Calculations on CuPt-ordered InAs$_{0.5}$Sb$_{0.5}$ (+0.75% (10$\bar{1}$0) biaxial strain) with DFT-PBEsol yield a lattice parameter a of 4.449 Å, a c-axis lattice parameter of 22.05 Å, a ρ$_{calc}$ of 5.583 g/cm^3, an average nearest-neighbor distance of 2.693 Å, a shortest center-to-vertex distance in the Sb coordination polyhedron of 2.780 Å and a longest Sb bond length in the first coordination shell of 2.837 Å.

Calculations on CrFeNiPt (Pmm2, orthorhombic) (+1.5% (100) biaxial strain) with DFT-r2SCAN yield a lattice parameter a of 2.683 Å, a lattice parameter b of 3.672 Å, a c-axis lattice parameter of 5.342 Å, a ρ$_{calc}$ of 11.41 g/cm^3, an average nearest-neighbor distance of 2.547 Å and a shortest center-to-vertex distance in the Fe coordination polyhedron of 2.482 Å.

Calculations on La$_2$O$_2$Te (I4/mmm, tetragonal) with DFT-PBE yield a lattice parameter a of 4.136 Å, a c-axis lattice parameter of 13.20 Å, a ρ$_{calc}$ of 6.436 g/cm^3 and an average nearest-neighbor distance of 2.632 Å. Measurements on La2O2Te (I4/mmm) find a = 4.113, c = 13.08 Å (diffraction).

Calculations on Fe$_5$NaO$_8$ (R$\bar{3}$m, rhombohedral) with PBE+U yield a lattice parameter a of 6.020 Å and a c-axis lattice parameter of 14.89 Å.

Calculations on Nb3Ru6Co2Ni (Pmm2) (at 4 GPa) with DFT-PBE yield a lattice parameter a of 3.805 Å, a lattice parameter b of 3.825 Å, a c-axis lattice parameter of 11.29 Å, a ρ$_{calc}$ of 10.73 g/cm^3, an average nearest-neighbor distance of 2.653 Å and a shortest center-to-vertex distance in the Ru coordination polyhedron of 2.617 Å.

Calculations on clinoenstatite-type GeMgO$_3$ (uniaxial strain ∥ [001]: +1.5%) with DFT-PBE yield a lattice parameter a of 9.705 Å, a lattice parameter b of 9.011 Å, a c-axis lattice parameter of 5.306 Å, a ρ$_{calc}$ of 4.232 g/cm^3, an average nearest-neighbor distance of 1.823 Å and a shortest center-to-vertex distance in the O coordination polyhedron of 1.729 Å. As measured, GeMgO3 (C2/c) has a = 9.604, b = 8.937, c = 5.16 Å (298 K, X-ray powder diffraction, on the paper's own axes). As measured, unstrained GeMgO3 (ilmenite, R-3) has a density of 4.97 g/cm³.

With DFT-PBEsol, we obtain for ordered LaTa$_{0.5}$Nb$_{0.5}$O$_4$ (P2, monoclinic) a lattice parameter a of 5.291 Å, a lattice parameter b of 5.665 Å, a c-axis lattice parameter of 5.456 Å, a ρ$_{calc}$ of 6.950 g/cm^3, an average nearest-neighbor distance of 2.000 Å and a β (conventional cell) of 96.81 °.

Calculations on ZrTa2TiSi4 (Pmmm) (at 4.5 GPa) with DFT-PBEsol yield a lattice parameter a of 3.594 Å, a lattice parameter b of 4.505 Å, a c-axis lattice parameter of 7.497 Å, a ρ$_{calc}$ of 8.389 g/cm^3, an average nearest-neighbor distance of 2.575 Å and a shortest center-to-vertex distance in the Ta coordination polyhedron of 2.576 Å.